{"compound": "Co1 Pd2 Sc4 Zn1", "space_group": "R3̄m", "system": "neutral vacant Sc site (next to 1 Co, 4 Pd, 6 Sc and 3 Zn), 32-site supercell", "method": "r2SCAN+rVV10", "density of states within about 0.4 eV of the Fermi energy [states/eV per atom]": 0.558}
{"compound": "Ca1 Cu2 Si1(101̄0) slab", "space_group": "P6₃/mmc", "system": "3.5 Å slab", "method": "WC", "remark": "doubtful", "density of states within about 0.2 eV of the Fermi energy [states/eV per atom]": 0.387}
{"compound": "As1 In5 N1 P3(112̄0) slab", "space_group": "R3m", "system": "6.1 Å slab", "method": "DFT (r2SCAN)", "calculated bandgap energy [eV]": 0.88}
{"compound": "Au2 Ba1 Ge1 Te4(0 1 0) slab", "space_group": "I222", "system": "7.9 Å slab", "method": "DFT (r2SCAN)", "calculated lowest direct bandgap [eV]": 1.367}
{"compound": "Ga3 Ge1 Sr4", "space_group": "Pmm2", "method": "hybrid DFT (HSE06)", "density of states within about 0.4 eV of the Fermi energy [states/eV per atom]": 0.501}
{"compound": "EuTiO3Cl", "space_group": "C2/m", "system": "(100) surface, 9.3 Å film", "method": "SevenNet-l3i5 (machine-learned potential)", "E_surf [J m-2]": 0.79}
{"compound": "Co1 Hf1 Zr2", "space_group": "Cmc2₁", "method": "DFT (PBEsol)", "V/N [A^3/atom]": 18.9}
{"compound": "ordered Hf₀.₅Ti₀.₅NbO₄(1 0 0) slab", "space_group": "Cmm2", "system": "10.1 Å slab", "method": "DFT (PBEsol)", "remark": "doubtful: the cell isn't fully relaxed", "calculated bandgap energy [eV]": 0.00}
{"compound": "TiNb", "space_group": "Pm-3m", "system": "(110) surface, 13.7 Å film", "method": "DFT (LDA)", "work function Φ [eV]": 4.18}
{"compound": "KCrC₄H₄O₁₀", "space_group": "C2/m", "system": "neutral Cr self-interstitial, 40-site supercell", "method": "hybrid DFT (HSE06)", "calculated widest DOS gap near the Fermi level E_F [eV]": 2.045, "calculated highest occupied to lowest unoccupied eigenvalue gap [eV]": 2.045, "net μ_spin per cell [μ_B]": 8, "largest atomic spin magnetic moment [μ_B]": 3.526}
{"compound": "Cu3 Pt1(1 0 0) slab", "space_group": "I4/mmm", "system": "5.6 Å slab", "method": "hybrid DFT (HSE06)", "density of states within about 0.2 eV of the Fermi energy [states/eV per atom]": 0.216}
{"compound": "Pd1 Pt2 Si4(112̄0) slab", "space_group": "R3̄m", "system": "9.6 Å slab", "method": "hybrid DFT (HSE06)", "work function Φ [eV]": 4.81}
{"compound": "Sr3Au2Sn", "space_group": "P4/mmm", "system": "(110) surface, 10.7 Å film", "method": "hybrid DFT (HSE06)", "remark": "doubtful: it includes the strain energy of another functional's geometry", "E_surf [J m-2]": 0.51}
{"compound": "MnSb₂O₆ (manganese(II) antimonate)", "space_group": "P3̄1m", "system": "Bi dopant on a Sb site, 25% Bi-doped", "experimental value": "MnSb2O6 (P321): band gap 1.78 eV (nanostructure, photoacoustic spectroscopy)", "method": "hybrid DFT (HSE06)", "calculated widest DOS gap near the Fermi level E_F [eV]": 1.863, "calculated highest occupied to lowest unoccupied eigenvalue gap [eV]": 1.863, "net μ_spin per cell [μ_B]": 10, "largest atomic spin magnetic moment [μ_B]": 4.537}
{"compound": "Ga2 La1 Y1(1 1 0) slab", "space_group": "P4/mmm", "system": "10.2 Å slab", "method": "DFT (r2SCAN)", "average nearest-neighbour interatomic distance [Å]": 3.101, "height difference between the highest and lowest nuclei in the film [Å]": 8.060, "shortest interatomic contact [Å]": 3.030}
{"compound": "Co1 Cu2 Ru1 Ti4", "space_group": "P4mm", "method": "DFT (r2SCAN)", "cell parameter a [Å]": 3.087, "unit-cell parameter c [Å]": 11.91}
{"compound": "ordered Sc₂Mg₀.₂₅Zn₀.₇₅Ga", "space_group": "Pm3̄m", "method": "DFT (PBEsol)", "V/N [A^3/atom]": 18.4}
{"compound": "SrAuAg", "space_group": "P-6m2", "system": "(11-20) surface, 11.8 Å film", "method": "rMS-RPBEl", "remark": "doubtful", "work function Φ [eV]": 3.11}
{"compound": "As1 Nd1 O1 Ru1(1 0 0) slab", "space_group": "P4/nmm", "system": "4.0 Å slab", "method": "PBEsol+SOC", "remark": "doubtful: the cells may be in different spin or electronic states, so their differences needn't come from the stated change", "density of states within about 0.2 eV of the Fermi energy [states/eV per atom]": 1.527, "magnitude of the largest atomic orbital magnetic moment [μ_B]": 1.817}
{"compound": "Ge1 Pd4(1 0 0) slab", "space_group": "Cmmm", "system": "8.0 Å slab", "method": "rev-vdW-DF2", "calculated bandgap energy [eV]": 0.00}
{"compound": "Bi1 Mg1 Pt6", "space_group": "P4/mmm", "method": "DFT (r2SCAN)", "cell parameter a [Å]": 4.010, "unit-cell parameter c [Å]": 8.123}
{"compound": "Al1 Cl6 Sc1", "space_group": "R3", "system": "freestanding sheet, thickness of 2 layers", "method": "DFT (LDA)", "cleavage energy [J m-2]": 0.16}
{"compound": "Ni9Zn2Sb", "space_group": "P4/mmm", "system": "neutral Zn vacancy, 48-atom cell, from the pure elements", "method": "MACE-MPA-0 (machine-learned potential)", "formation energy E_f [eV]": 2.26}
{"compound": "Cr3 Hf2 W1", "space_group": "R3̄m", "system": "neutral antisite Cr on the Hf sublattice, 24-site supercell", "method": "DFT (PBEsol)", "density of states within about 0.4 eV of the Fermi energy [states/eV per atom]": 0.754, "DOS spin polarization near E_F [%]": 8.56, "net μ_spin per cell [μ_B]": 0.312, "largest atomic spin magnetic moment [μ_B]": 1.208}
{"compound": "Ca1 Pd4 Sb3 Sr2", "space_group": "P4̄m2", "system": "neutral vacant Pd site (site 3 of 3), 30-site supercell", "method": "r2SCAN+SOC", "density of states within about 0.4 eV of the Fermi energy [states/eV per atom]": 0.442}
{"compound": "B1 Nb1 V1", "space_group": "I4/mmm", "system": "neutral vacant Nb site, 30-site supercell", "method": "DFT (r2SCAN)", "density of states within about 0.4 eV of the Fermi energy [states/eV per atom]": 0.482}
{"compound": "In3 Ru1(1 0 0) slab", "space_group": "Pnma", "system": "3.6 Å slab", "method": "hybrid DFT (HSE06)", "remark": "doubtful: it includes the strain energy of another functional's geometry", "E_surf [J m-2]": 0.82}
{"compound": "ordered Sn₀.₅Ge₀.₄₃₇₅Si₀.₀₆₂₅", "space_group": "P3m1", "method": "DFT (PBEsol)", "remark": "doubtful", "density of states within about 0.4 eV of the Fermi energy [states/eV per atom]": 0.167}
{"compound": "Pt1 S1 Te3 Ti1", "space_group": "P3m1", "system": "neutral vacant Te site (site 2 of 3), 24-site supercell", "method": "rVV10", "density of states within about 0.4 eV of the Fermi energy [states/eV per atom]": 0.757, "DOS spin polarization near E_F [%]": 12.18, "net μ_spin per cell [μ_B]": 0.549, "largest atomic spin magnetic moment [μ_B]": 0.193}
{"compound": "ordered In₀.₅Ga₀.₂₅Al₀.₂₅Sb", "space_group": "P4̄m2", "system": "Zn dopant on a Ga site, 1 of 4 replaced", "method": "DFT (r2SCAN)", "substitutional energy [eV]": 0.51}
{"compound": "Al8 Cu1", "system": "thin film exposing the (100) face, ~8 Å thick ({110} of the parent cubic lattice), outermost Al replaced by Ti", "method": "DFT (r2SCAN)", "work function Φ [eV]": 3.61}
{"compound": "TlNiO3", "space_group": "Pnma", "system": "(100) surface, 8.0 Å film", "method": "DFT (PBEsol)", "remark": "doubtful", "E_surf [J m-2]": 0.98}